Simulation summary

Compound & Symmetry & System & Theory & Remark & Result & measured \\
\hline
CuF3 & R-3c & at 600 K & DFT (r2SCAN) & - & lattice heat conductivity 7.0 W/(m·K); lattice contribution to thermal conductivity in the isotopically pure limit 7.0 W/(m·K); phonon thermal conductivity for a grain size of 100 nm 5.8 W/(m·K); phonon thermal diffusivity 2.0 mm²/s; constant-volume heat capacity 3.54 MJ/(m³ K); Cv-weighted anharmonic phonon linewidth as % of frequency 3.2 & - \\
Mo2SeS3 & P-6m2 & calculated at 600 K & r2SCAN+rVV10 & - & lattice heat conductivity 27 W/(m·K); lattice contribution to thermal conductivity in the isotopically pure limit 30 W/(m·K); phonon thermal conductivity for a grain size of 100 nm 16 W/(m·K); phonon thermal diffusivity 13 mm²/s; constant-volume heat capacity 2.13 MJ/(m³ K); Cv-weighted anharmonic phonon linewidth as % of frequency 0.50 & - \\
Mg3HgTe4 & P-43m & calculated at 300 K & r2SCAN+rVV10 & - & lattice heat conductivity 2.2 W/(m·K); lattice contribution to thermal conductivity in the isotopically pure limit 2.3 W/(m·K); phonon thermal conductivity for a grain size of 100 nm 1.5 W/(m·K); phonon thermal diffusivity 1.9 mm²/s; constant-volume heat capacity 1.17 MJ/(m³ K); Cv-weighted anharmonic phonon linewidth as % of frequency 1.9 & - \\
Ir2S3 & R-3c & at 300 K & DFT (r2SCAN) & - & κL along a 32 W/(m·K); κ_lat (b axis) 32 W/(m·K); lattice thermal conductivity κl in the c direction 33 W/(m·K) & - \\
KNa2GaO3 & Pnma & calculated at 300 K & DFT (r2SCAN) & - & lattice heat conductivity 1.8 W/(m·K); lattice contribution to thermal conductivity in the isotopically pure limit 1.8 W/(m·K); phonon thermal conductivity for a grain size of 100 nm 1.5 W/(m·K); phonon thermal diffusivity 0.72 mm²/s; constant-volume heat capacity 2.43 MJ/(m³ K); Cv-weighted anharmonic phonon linewidth as % of frequency 6.7 & - \\
Cr4SiSe8 & F-43m & at 300 K & DFT (r2SCAN) & - & lattice heat conductivity 7.7 W/(m·K); lattice contribution to thermal conductivity in the isotopically pure limit 7.8 W/(m·K); phonon thermal conductivity for a grain size of 100 nm 3.3 W/(m·K); phonon thermal diffusivity 4.3 mm²/s; constant-volume heat capacity 1.77 MJ/(m³ K); Cv-weighted anharmonic phonon linewidth as % of frequency 0.84 & - \\
Ni2In3 & P-3m1 & at 600 K & DFT (r2SCAN) & metallic, and in good metals electrons carry most of the heat; by r2SCAN, their part is 100 W/(m K) at 300 K; the lattice part leaves out scattering by electrons, so may be too high & lattice heat conductivity 1.7 W/(m·K); lattice contribution to thermal conductivity in the isotopically pure limit 1.7 W/(m·K); phonon thermal conductivity for a grain size of 100 nm 1.4 W/(m·K); phonon thermal diffusivity 0.72 mm²/s; constant-volume heat capacity 2.33 MJ/(m³ K); Cv-weighted anharmonic phonon linewidth as % of frequency 5.8 & - \\
Cd2Si2AsP3 & C2 & at 300 K & DFT (r2SCAN) & - & lattice heat conductivity 10 W/(m·K); lattice contribution to thermal conductivity in the isotopically pure limit 10 W/(m·K); phonon thermal conductivity for a grain size of 100 nm 3.2 W/(m·K); phonon thermal diffusivity 6.1 mm²/s; constant-volume heat capacity 1.64 MJ/(m³ K); Cv-weighted anharmonic phonon linewidth as % of frequency 0.94 & - \\
Ca2InVO6 & P2_1/c & calculated at 300 K & DFT (r2SCAN) & - & lattice heat conductivity 3.4 W/(m·K); lattice contribution to thermal conductivity in the isotopically pure limit 3.4 W/(m·K); phonon thermal conductivity for a grain size of 100 nm 2.8 W/(m·K); phonon thermal diffusivity 1.2 mm²/s; constant-volume heat capacity 2.82 MJ/(m³ K); Cv-weighted anharmonic phonon linewidth as % of frequency 4.4 & - \\
SrCa3Te4 & Cmmm & calculated at 600 K & r2SCAN+rVV10 & - & κL along a 3.5 W/(m·K); κ_lat (b axis) 3.2 W/(m·K); lattice thermal conductivity κl in the c direction 3.8 W/(m·K) & - \\
Ba2YSe3 & C2/m & calculated at 600 K & r2SCAN+rVV10 & metallic, and in good metals electrons carry most of the heat; the lattice part leaves out scattering by electrons, so may be too high & κL along a 2.9 W/(m·K); κ_lat (b axis) 2.7 W/(m·K); lattice thermal conductivity κl in the c direction 2.7 W/(m·K) & - \\
NaSr2AlP3 & C2/m & at 600 K & DFT (r2SCAN) & - & lattice heat conductivity 0.74 W/(m·K); lattice contribution to thermal conductivity in the isotopically pure limit 0.74 W/(m·K); phonon thermal conductivity for a grain size of 100 nm 0.67 W/(m·K); phonon thermal diffusivity 0.44 mm²/s; constant-volume heat capacity 1.69 MJ/(m³ K); Cv-weighted anharmonic phonon linewidth as % of frequency 8.0 & - \\
Bi2CoMnO6 & C2/c & calculated at 300 K & r2SCAN+U & - & lattice heat conductivity 2.4 W/(m·K); lattice contribution to thermal conductivity in the isotopically pure limit 2.4 W/(m·K); phonon thermal conductivity for a grain size of 100 nm 1.9 W/(m·K); phonon thermal diffusivity 0.86 mm²/s; constant-volume heat capacity 2.82 MJ/(m³ K); Cv-weighted anharmonic phonon linewidth as % of frequency 3.6 & - \\
BaY2MnS5 & I4/mcm & calculated at 300 K & DFT (r2SCAN) & - & lattice heat conductivity 1.2 W/(m·K); lattice contribution to thermal conductivity in the isotopically pure limit 1.2 W/(m·K); phonon thermal conductivity for a grain size of 100 nm 1.0 W/(m·K); phonon thermal diffusivity 0.68 mm²/s; constant-volume heat capacity 1.70 MJ/(m³ K); Cv-weighted anharmonic phonon linewidth as % of frequency 5.4 & - \\
D8m W5Si3 & - & calculated at 600 K & DFT (r2SCAN) & metallic, and in good metals electrons carry most of the heat; the lattice part leaves out scattering by electrons, so may be too high & lattice heat conductivity 6.0 W/(m·K); lattice contribution to thermal conductivity in the isotopically pure limit 6.1 W/(m·K); phonon thermal conductivity for a grain size of 100 nm 4.3 W/(m·K); phonon thermal diffusivity 2.1 mm²/s; constant-volume heat capacity 2.81 MJ/(m³ K); Cv-weighted anharmonic phonon linewidth as % of frequency 1.4 & - \\
CuMnIn4S8 & R3m & calculated at 300 K & DFT (r2SCAN) & metallic, and in good metals electrons carry most of the heat; the lattice part leaves out scattering by electrons, so may be too high & lattice heat conductivity 3.4 W/(m·K); lattice contribution to thermal conductivity in the isotopically pure limit 3.4 W/(m·K); phonon thermal conductivity for a grain size of 100 nm 2.0 W/(m·K); phonon thermal diffusivity 1.9 mm²/s; constant-volume heat capacity 1.79 MJ/(m³ K); Cv-weighted anharmonic phonon linewidth as % of frequency 3.0 & - \\
GaAlSbAs & R3m & calculated at 600 K & r2SCAN+rVV10 & - & lattice heat conductivity 12 W/(m·K); lattice contribution to thermal conductivity in the isotopically pure limit 12 W/(m·K); phonon thermal conductivity for a grain size of 100 nm 6.4 W/(m·K); phonon thermal diffusivity 7.8 mm²/s; constant-volume heat capacity 1.57 MJ/(m³ K); Cv-weighted anharmonic phonon linewidth as % of frequency 1.1 & - \\
ZnAl2GeN4 & I-42m & calculated at 600 K & DFT (r2SCAN) & - & lattice heat conductivity 33 W/(m·K); lattice contribution to thermal conductivity in the isotopically pure limit 34 W/(m·K); phonon thermal conductivity for a grain size of 100 nm 16 W/(m·K); phonon thermal diffusivity 9.7 mm²/s; constant-volume heat capacity 3.37 MJ/(m³ K); Cv-weighted anharmonic phonon linewidth as % of frequency 1.0 & - \\
CdSiP2 chalcopyrite & - & calculated at 300 K & DFT (r2SCAN) & - & lattice heat conductivity 13 W/(m·K); lattice contribution to thermal conductivity in the isotopically pure limit 13 W/(m·K); phonon thermal conductivity for a grain size of 100 nm 3.8 W/(m·K); phonon thermal diffusivity 7.7 mm²/s; constant-volume heat capacity 1.66 MJ/(m³ K); Cv-weighted anharmonic phonon linewidth as % of frequency 0.82 & thermal conductivity = 13.6 W/(m K) (295 K) \\
KGdPdO3 & C2/m & calculated at 300 K & DFT (r2SCAN) & - & κL along a 4.8 W/(m·K); κ_lat (b axis) 4.5 W/(m·K); lattice thermal conductivity κl in the c direction 1.5 W/(m·K) & - \\
ZnFeAlO4 & Imma & calculated at 300 K & r2SCAN+U & - & lattice heat conductivity 22 W/(m·K); lattice contribution to thermal conductivity in the isotopically pure limit 22 W/(m·K); phonon thermal conductivity for a grain size of 100 nm 10 W/(m·K); phonon thermal diffusivity 7.3 mm²/s; constant-volume heat capacity 2.99 MJ/(m³ K); Cv-weighted anharmonic phonon linewidth as % of frequency 1.3 & - \\
Ca5Se4S & Immm & calculated at 600 K & r2SCAN+rVV10 & - & lattice heat conductivity 5.4 W/(m·K); lattice contribution to thermal conductivity in the isotopically pure limit 5.5 W/(m·K); phonon thermal conductivity for a grain size of 100 nm 3.5 W/(m·K); phonon thermal diffusivity 3.3 mm²/s; constant-volume heat capacity 1.62 MJ/(m³ K); Cv-weighted anharmonic phonon linewidth as % of frequency 2.2 & - \\
Ba2Se3S & P1 & calculated at 300 K & r2SCAN+rVV10 & - & lattice heat conductivity 1.7 W/(m·K); lattice contribution to thermal conductivity in the isotopically pure limit 1.7 W/(m·K); phonon thermal conductivity for a grain size of 100 nm 1.3 W/(m·K); phonon thermal diffusivity 1.4 mm²/s; constant-volume heat capacity 1.24 MJ/(m³ K); Cv-weighted anharmonic phonon linewidth as % of frequency 2.9 & - \\
In2AsP & I-42d & calculated at 300 K & r2SCAN+rVV10 & - & κL along a 35 W/(m·K); κ_lat (b axis) 35 W/(m·K); lattice thermal conductivity κl in the c direction 34 W/(m·K) & - \\
olivine-type NaTmGeO4 & - & calculated at 300 K & DFT (r2SCAN) & - & lattice heat conductivity 5.1 W/(m·K); lattice contribution to thermal conductivity in the isotopically pure limit 5.2 W/(m·K); phonon thermal conductivity for a grain size of 100 nm 3.3 W/(m·K); phonon thermal diffusivity 2.1 mm²/s; constant-volume heat capacity 2.40 MJ/(m³ K); Cv-weighted anharmonic phonon linewidth as % of frequency 2.0 & - \\
Mg2HgZn2Se5 & I-4m2 & calculated at 300 K & r2SCAN+rVV10 & - & κL along a 3.0 W/(m·K); κ_lat (b axis) 3.0 W/(m·K); lattice thermal conductivity κl in the c direction 1.0 W/(m·K) & - \\
Y3SbO3 & C2/m & at 300 K & DFT (r2SCAN) & - & κL along a 2.2 W/(m·K); κ_lat (b axis) 3.2 W/(m·K); lattice thermal conductivity κl in the c direction 1.8 W/(m·K) & - \\
BaCuCrSe3 & P2_1/m & calculated at 600 K & DFT (r2SCAN) & - & κL along a 0.81 W/(m·K); κ_lat (b axis) 1.6 W/(m·K); lattice thermal conductivity κl in the c direction 0.97 W/(m·K) & - \\
BaAu2GeS4 & C2221 & at 600 K & DFT (r2SCAN) & - & lattice heat conductivity 0.54 W/(m·K); lattice contribution to thermal conductivity in the isotopically pure limit 0.54 W/(m·K); phonon thermal conductivity for a grain size of 100 nm 0.47 W/(m·K); phonon thermal diffusivity 0.33 mm²/s; constant-volume heat capacity 1.62 MJ/(m³ K); Cv-weighted anharmonic phonon linewidth as % of frequency 7.0 & - \\
Nd3BeCrS7 & P6_3 & calculated at 300 K & DFT (r2SCAN) & - & κL along a 1.9 W/(m·K); κ_lat (b axis) 1.9 W/(m·K); lattice thermal conductivity κl in the c direction 3.9 W/(m·K) & - \\
K2MnTe2 & Ibam & at 300 K & r2SCAN+rVV10 & - & κL along a 0.93 W/(m·K); κ_lat (b axis) 0.61 W/(m·K); lattice thermal conductivity κl in the c direction 1.6 W/(m·K) & - \\
Ba2CuScO4 & P4/mmm & at 300 K & DFT (r2SCAN) & - & κL along a 4.4 W/(m·K); κ_lat (b axis) 4.4 W/(m·K); lattice thermal conductivity κl in the c direction 3.5 W/(m·K) & - \\